orthorhombic Hf2KLaO6 [Amm2, #38]; hybrid DFT (HSE06); calculated band gap: 5.10 eV
alpha-zirconium nitride bromide, -1.6% biaxial strain in the (001) plane; PBE+D3(BJ); hole mass (harmonic mean over directions): 0.772 m_e; energy relative to the unstrained cell: 6.901 meV/atom; mean in-plane stress, positive in tension: -3.195 GPa
Ag4STe [R-3m]; DFT (LDA); density of states within about 0.2 eV of the Fermi level: 0.126 states/eV per atom
GeSb2Se2Te2, free-standing 2D crystal, +0.75% biaxial strain in its plane; PET-OMAD-S (machine-learned potential); energy relative to the unstrained cell: 0.521 meV/atom; mean in-plane stress, positive in tension: 0.540 N/m
Te4TiZr, free-standing 2D crystal, +1.5% biaxial strain in its plane; DFT-PBE; work function: 4.85 eV
hexagonal PSbScTa [P-6m2, #187], +1.2% uniaxial strain along [1-100]; DFT-PBEsol; volume: 19.3 Å³ per atom
chalcopyrite GaInP2 [I-42d, #122], +3% biaxial strain in the (001) plane; DFT-PBEsol; energy relative to the unstrained cell: 13.03 meV/atom; mean in-plane stress, positive in tension: 3.028 GPa
layered perovskite MoO4Sr2 [I4/mmm, #139], +2.4% uniaxial strain along [110], other dimensions held; PET-MAD-S 1.6 (machine-learned potential); energy relative to the unstrained cell: 4.865 meV/atom; uniaxial stress, positive in tension: 4.441 GPa
tetragonal PTO, +1.5% biaxial strain in the (001) plane; DFT-PBE (remark: doubtful: it relaxed to a cell whose proportions differ from the given one's by over 8%); volume: 14.0 Å³ per atom; vs measured: unstrained PbTiO3 (P4mm): volume 12.67 Å³/atom (158 K, diffraction)
tetragonal LaNaOS [P4/nmm, #129]; PBE+D3(BJ); electron effective mass: 0.40 electron masses
monoclinic CN2NbW2 [Pm, #6]; DFT (r2SCAN); density of states within about 0.2 eV of the Fermi level: 0.319 states/eV per atom
CaF2 [Fm-3m], +3% uniaxial strain along [001]; DFT-PBE; calculated band gap: 7.20 eV; vs measured: unstrained CaF2 (fluorite, Fm-3m): band gap 12.0 eV
Bi2RuAlO6 [P4/mmm]; DFT-PBEsol (remark: doubtful); density of states within about 0.2 eV of the Fermi level: 0.365 states/eV per atom
Cr [Fm-3m]; DFT (r2SCAN); density of states within about 0.2 eV of the Fermi level: 1.713 states/eV per atom; mean Fermi velocity: 3.197 10⁵ m/s
tetragonal CuN2RbTi [P-4m2, #115], +1.6% biaxial strain in the (110) plane; DFT-PBE; calculated smallest direct gap: 1.167 eV
trigonal Cr2MoN4W [P3m1, #156], P3m1 order with 4% unlike pairs; DFT-PBE; volume: 9.2 Å³ per atom
tetragonal CuGdInO4 [I4mm, #107]; LAK; magnetic moment: 1.01 μB per atom
orthorhombic As3Ga3In2N2 [Imm2, #44], -1% uniaxial strain along [100]; DFT-PBE; lattice constant a: 3.841 Å; lattice constant b: 3.883 Å; lattice constant c: 27.06 Å; density: 5.690 g/cm³; mean distance to the nearest neighbour: 2.315 Å; shortest distance from As to its first shell of neighbours: 2.429 Å
Sc2InAlN4 [R-3m], +1% uniaxial strain along [0001]; DFT-PBEsol; volume: 10.9 Å³ per atom
cubic NiPtSi [F-43m, #216]; DFT (r2SCAN); density of states within about 0.2 eV of the Fermi level: 0.569 states/eV per atom; mean Fermi velocity: 7.143 10⁵ m/s
CuPt-type As2GaIn, -1.5% biaxial strain in the (0001) plane; PET-OMAD-S (machine-learned potential) (remark: without LO-TO splitting); highest zone-center phonon: 244 cm⁻¹
rhombohedral NiAl (nickel monoaluminide) [R-3m, #166], +1.6% uniaxial strain along [1-100]; DFT-PBEsol; lattice constant c: 11.56 Å; density: 5.796 g/cm³; mean distance to the nearest neighbour: 2.480 Å; shortest distance from Al to its first shell of neighbours: 2.480 Å; longest distance from Al to its first shell of neighbours: 2.729 Å; mean transverse strain: -0.469 %; vs measured: unstrained NiAl (Pm-3m): density 5.86 g/cm³
monoclinic C8Si7Sn [Pm, #6], -1.5% biaxial strain in the (001) plane; DFT-PBE; electron effective mass: 0.35 electron masses
SbGa4PAs4 [Cm]; rSCAN (remark: doubtful: it includes the strain energy of another functional's geometry); formation energy: -0.23 eV per atom